Calculated properties

According to DFT (PBEsol), MgMnCr4Se8 (F-43m) has a largest spin moment on one atom of 4.120 μB.
According to DFT (r2SCAN), Ni6Au2Cu2In5 (P3m1) has a density of states within about 0.4 eV of the Fermi level of 0.557 states/eV per atom.
At the HISS level, a (001) slab of Ag2Pd (#62) (thickness t = 4.5 Å) (remark: doubtful) shows a density of states within about 0.2 eV of the Fermi level of 0.268 states/eV per atom.
At the r²SCAN+rVV10 level, a (110) slab of Al2YLa (#123) (thickness t = 20.6 Å) shows a density of states within about 0.2 eV of the Fermi level of 0.461 states/eV per atom.
At the rev-vdW-DF2 level, Au on the Pt site (13-fold site) in AlPt6Mg5 (#71) (1-in-12 replacement) (remark: doubtful: it includes the strain energy of another functional's geometry) shows a substitution energy of 0.82 eV.
At the r²SCAN+D4 level, a neutral Sb antisite on the Al site in AlGa3P3Sb (#38) (32-site supercell, all Δμ = 0 relative to the elemental phases) shows a defect formation energy of 3.20 eV.
According to N12, Hf3Zr5N8 (P-1) has a density of states within about 0.4 eV of the Fermi level of 0.317 states/eV per atom.
At the TM level, Sc on the Zr site in ZrGeSSe3 (#36) (1-in-6 replacement) (remark: doubtful: it includes the strain energy of another functional's geometry) shows a substitution energy of 0.44 eV.
At the DFT (r2SCAN) level, VMoS2Se2 (#6) shows a density of states within about 0.4 eV of the Fermi level of 0.124 states/eV per atom, a spin polarisation near the Fermi level of -44.45 % and a largest spin moment on one atom of 1.022 μB.
According to TM, a (100) slab of AlZn2AgSe4 (#121) (thickness t = 14.4 Å) (remark: doubtful: it includes the strain energy of another functional's geometry) has a surface energy of 0.66 J/m2.
At the PBEsol+D3(BJ) level, Se on the P site in NiAs-type aluminum monophosphide (1-in-18 replacement) (remark: doubtful) shows a density of states within about 0.4 eV of the Fermi level of 0.097 states/eV per atom.
According to DFT (PBEsol), Nb6TaC2N5 (#187) has a bulk modulus of 324 GPa.
According to optPBE-vdW, a (110) slab of Al5Co4Mn (#123) (thickness t = 4.0 Å) has a density of states within about 0.2 eV of the Fermi level of 1.177 states/eV per atom, a spin polarisation near the Fermi level of -33.80 % and a largest spin moment on one atom of 2.797 μB.
At the DFT (r2SCAN) level, Ta2SnSe4 (Cm) shows a lattice constant a of 6.978 Å, a lattice constant b of 16.00 Å and a lattice constant c of 3.454 Å.
According to PET-MAD-S 1.6 (machine-learned potential), Mo4Ta2BC3 (#38) has an energy of formation of -0.03 eV/atom.
According to optPBE-vdW, Zn on the Ni site (site 1 of 4) in Ni8Mn3Sc (#156) (1-in-24 replacement) (remark: doubtful: it includes the strain energy of another functional's geometry) has a substitution energy of -0.07 eV.
According to PBEsol+D3(BJ), a (100) slab of Al2PAs (#31) (thickness t = 3.9 Å) (remark: doubtful: it includes the strain energy of another functional's geometry) has a surface energy of 0.99 J/m2.
According to DFT (PBEsol), diindium trioxide (#60) has a volume of 12.4 Å³/atom. As measured, In2O3 (R-3c) has a volume of 12.61 Å³/atom (diffraction).
At the hybrid DFT (HSE06) level, a (110) slab of NiRu4Hf5 (#123) (thickness t = 9.0 Å) shows a work function of 4.33 eV.
According to HISS+SOC, a (10-10) slab of Sc2GeS (#166) (thickness t = 4.3 Å) (remark: doubtful: it includes the strain energy of another functional's geometry) has a surface energy of 1.19 J/m2.
At the MACE-MPA-0 (machine-learned potential) level, AlRh5Ti4 (#123) shows a volume of 14.7 Å³/atom.
At the DFT (PBEsol) level, Sr2UCoO6 (Fm-3m) (remark: doubtful) shows a density of states within about 0.4 eV of the Fermi level of 0.574 states/eV per atom, a spin polarisation near the Fermi level of -41.49 % and a largest spin moment on one atom of 2.363 μB.
According to DFT (r2SCAN), a (110) slab of IrFe4 (#87) (thickness t = 4.6 Å) (remark: doubtful: it includes the strain energy of another functional's geometry) has a surface energy of 2.61 J/m2.
According to r²SCAN+SOC, a (100) slab of Sn2Cu (#62) (thickness t = 10.7 Å) has a density of states within about 0.2 eV of the Fermi level of 0.395 states/eV per atom.
At the DFT (r2SCAN) level, P on the S site (site 5 of 6) in Zn5HgS6 (#156) (1-in-24 replacement) shows a substitution energy of 2.44 eV.
At the hybrid DFT (HSE06) level, a neutral Te vacancy defect (next to 1 Au and 3 Ni) in Ni5AuTe8 (#119) (28-atom supercell) shows a density of states within about 0.4 eV of the Fermi level of 0.425 states/eV per atom.
At the DFT (r2SCAN) level, TaCaN2 (#166) shows a density of states within about 0.4 eV of the Fermi level of 0.313 states/eV per atom.
At the rev-vdW-DF2 level, ZrHfS2Se2 (#8) shows a calculated smallest direct gap of 0.670 eV.
At the BEEF-vdW level, a neutral Sn vacancy defect (site 1 of 5) in Sn5Ge11 (#1) (48-atom supercell) shows a density of states within about 0.4 eV of the Fermi level of 0.170 states/eV per atom.
At the optB88-vdW level, Pt5PdTe12 (C2/m) shows a density of states within about 0.4 eV of the Fermi level of 0.394 states/eV per atom.
At the Hartree-Fock level, Sn on the Sb site in ZnCaSbH (#160) (dopant: Sn, 12.5%) (remark: doubtful: a missing or small moment may come from starting with too little spin, or none) shows a net spin moment of the cell of 0.000 μB and a largest spin moment on one atom of 0.000 μB.
At the HISS level, a neutral Cu vacancy defect (site 4 of 11) in Cu11Sb3 (#6) (28-atom supercell) shows a density of states within about 0.4 eV of the Fermi level of 0.196 states/eV per atom.